M06 run on marcasite-type OsSb₂ finished: calculated band gap = 1.61 eV; vs lab value: band gap = 0.21 eV (powder, 298 K, diffuse reflectance)
TPSS run on Cu₂RhMg in I4/mmm finished: calculated band gap = 0.00 eV